Ba6Al4(B6O13)(B6O14)(BO3)2 [P-1] by DFT-LDA => atomic volume 12.0 A^3/atom [experiment: volume = 12.44 Å³/atom (290 K, diffraction)]
B2 HfRu [Pm-3m] by r2SCAN+D3 => atomic volume 16.7 A^3/atom [experiment: volume = 16.77 Å³/atom (diffraction)]
AgVO2(IO3)2 [Pccn] by r2SCAN+D3 => atomic volume 13.6 A^3/atom
orthorhombic palladium diselenide by r2SCAN meta-GGA => atomic volume 23.1 A^3/atom [experiment: volume = 21.20 Å³/atom (diffraction)]
MnP-type chromium arsenide by HSEsol => atomic volume 16.4 A^3/atom [experiment: volume = 15.57 Å³/atom (diffraction)]
TmAu2 [I4/mmm] by DFT-LDA => atomic volume 18.9 A^3/atom [experiment: volume = 19.69 Å³/atom (diffraction)]
uranium trisilicide [Pm-3m] by revPBE+D3 => atomic volume 15.3 A^3/atom [experiment: volume = 16.44 Å³/atom (diffraction)]
B1 sodium bromide by LAK => atomic volume 25.8 A^3/atom [experiment: volume = 26.65 Å³/atom (305 K, diffraction)]
cotunnite-type SnCl2 [Pnma] by SCAN => atomic volume 27.1 A^3/atom [experiment: volume = 26.49 Å³/atom (diffraction)]
NaCl-type yttrium monosulfide by rVV10 => atomic volume 21.6 A^3/atom [experiment: volume = 20.65 Å³/atom (diffraction)]
CsYTe3O8 [R-3] by SCAN => atomic volume 17.3 A^3/atom [experiment: volume = 17.48 Å³/atom (298 K, diffraction)]
Cs2Hg3I8 [Cm] by rev-vdW-DF2 => atomic volume 44.9 A^3/atom [experiment: volume = 45.23 Å³/atom (294 K, diffraction)]
Sr-åkermanite (strontium magnesium disilicate) by r2SCAN meta-GGA => atomic volume 13.8 A^3/atom [experiment: volume = 13.81 Å³/atom (293 K, diffraction)]
cubic silver(I) molybdate by HSE06 hybrid DFT => atomic volume 14.8 A^3/atom [experiment: volume = 14.45 Å³/atom (298 K, diffraction)]
wurtzite-derived Zn2PN3 by DFT-LDA => atomic volume 10.1 A^3/atom
Cs2CuNbSe4 [Fddd] by vdW-DF3-opt2 => atomic volume 32.6 A^3/atom [experiment: volume = 33.39 Å³/atom (293 K, diffraction)]
boron carbide [Cm] by revTPSS => atomic volume 7.2 A^3/atom
L12 Pd3Sn [Pm-3m] by rev-vdW-DF2 => atomic volume 16.1 A^3/atom [experiment: volume = 15.71 Å³/atom (diffraction)]
chalcopyrite AGSe by r2SCAN meta-GGA => atomic volume 24.9 A^3/atom [experiment: volume = 24.26 Å³/atom (diffraction)]
ThSi2-type barium digermanide [I41/amd] by BEEF-vdW => atomic volume 29.3 A^3/atom [experiment: volume = 27.93 Å³/atom (diffraction)]
double perovskite tricalcium tungstate by r2SCAN0 => atomic volume 12.7 A^3/atom [experiment: volume = 12.91 Å³/atom (diffraction)]
Pb4V2O4(Se2O5)(SeO3)4 [Fdd2] by r2SCAN+D4 => atomic volume 14.9 A^3/atom [experiment: volume = 15.07 Å³/atom (296 K, diffraction)]
D023 hafnium trialuminide [I4/mmm] by optB86b-vdW => atomic volume 17.0 A^3/atom
tetragonal cerium dicarbide [I4/mmm] by r2SCAN+D4 => atomic volume 15.3 A^3/atom [experiment: volume = 16.21 Å³/atom (diffraction)]